Formula & Space group & System & Functional & Remark & Result & measured \\
\hline
dilead trioxide & P2$_{1}$/c & - & r2SCAN+D4 & - & atomic volume 15 Å³/atom & volume 15.28 Å³/atom (diffraction) \\
tungsten(VI) oxytetrafluoride & P$\bar{1}$ & - & PET-OMATPES (a learned potential that was trained on r2SCAN), at its own relaxed structure and not DFT's & - & atomic volume 14 Å³/atom & WOF4 (C2/m): volume 14.86 Å³/atom (diffraction) \\
AsSeI & P21/c & on the r2SCAN+rVV10 structure & B3LYP & it relaxed far from the starting structure & calculated smallest direct band-gap energy E$_{g}$,dir 2.52 eV & - \\
Heusler SnMnCo$_{2}$ & - & - & PET-OMat (a learned potential that was trained on PBE), at its own relaxed structure and not DFT's & - & atomic volume 13 Å³/atom & volume 13.57 Å³/atom (diffraction) \\
nantokite (copper monochloride) & - & - & BLYP & - & bulk modulus K 40 GPa & bulk modulus 39.3 GPa (sphalerite) \\
magnesium chromite & Fd$\bar{3}$m & - & r2SCAN0 & - & calculated smallest direct band-gap energy E$_{g}$,dir 6.33 eV & MgCr2O4 (Fd-3m): band gap 3.47 eV (nanostructure, UV-vis absorbance) \\
chalcopyrite-type zinc silicon diphosphide & - & - & r2SCAN meta-GGA & - & total (electronic + ionic) dielectric constant 11 & static permittivity 11.52 (average over crystal directions) \\
green phase BaDy2CuO5 & - & - & HSE06+D3 & 4f levels left out & calculated bandgap 3.8 eV & - \\
pyrite-type nickel diselenide & Pa$\bar{3}$ & - & rVV10 & - & E$_{f}$ -0.2 eV/atom & formation enthalpy -115.5 kJ/mol (298.15 K, direct reaction calorimetry) \\
half-Heusler CoHfSb & - & - & HSEsol & - & E$_{f}$ -0.7 eV/atom & - \\
double perovskite NbYbSr$_{2}$O$_{6}$ & - & - & DFT (PBE) & - & magnetic moment per atom 0.1 Bohr magnetons per atom & - \\
InPS4 & I-4 & - & AM05 & - & calculated smallest direct band-gap energy E$_{g}$,dir 2.54 eV & band gap 3.44 eV \\
BeTe & F-43m & - & revPBE & - & C$_{33}$ 92.6 GPa; C$_{44}$ 47.8 GPa; C$_{66}$ 47.8 GPa & - \\
EuK$_{2}$GeSe$_{5}$ & P2$_{1}$/c & - & optB86b-vdW & - & spin moment of europium 6.72 μB & - \\
wurtzite beryllium monoxide & - & - & BEEF-vdW & without LO-TO splitting & highest-frequency Γ mode without LO–TO splitting 872 cm^-1 & highest zone-centre phonon 1097 cm⁻¹ (bromellite, Raman) \\
Ti2CS & P63/mmc & - & PET-OMAD, Reuss's bound at 300 K, on a structure that the potential relaxed and DFT didn't & - & bulk modulus K 174 GPa & bulk modulus 140 GPa (hexagonal MAX phase, polycrystal, 298 K, sound velocities) \\